[DFT-PBEsol] TiFe in Pm-3m: rigidity modulus μ of the isotropic aggregate = 103 GPa, E_iso = 266 GPa, ν (polycrystalline) = 0.290, stiffness matrix element C11 = 418 GPa, stiffness matrix element C12 = 108 GPa, stiffness matrix element C13 = 108 GPa; vs observed: C11 = 310 GPa (B2 (CsCl type), ultrasonic resonance and velocity), C12 = 86 GPa (B2 (CsCl type), ultrasonic resonance and velocity)
[RPBE] cattierite (CoS2): rigidity modulus μ of the isotropic aggregate = 64.6 GPa, E_iso = 162 GPa, ν (polycrystalline) = 0.251, stiffness matrix element C11 = 188 GPa, stiffness matrix element C12 = 68.2 GPa, stiffness matrix element C13 = 68.2 GPa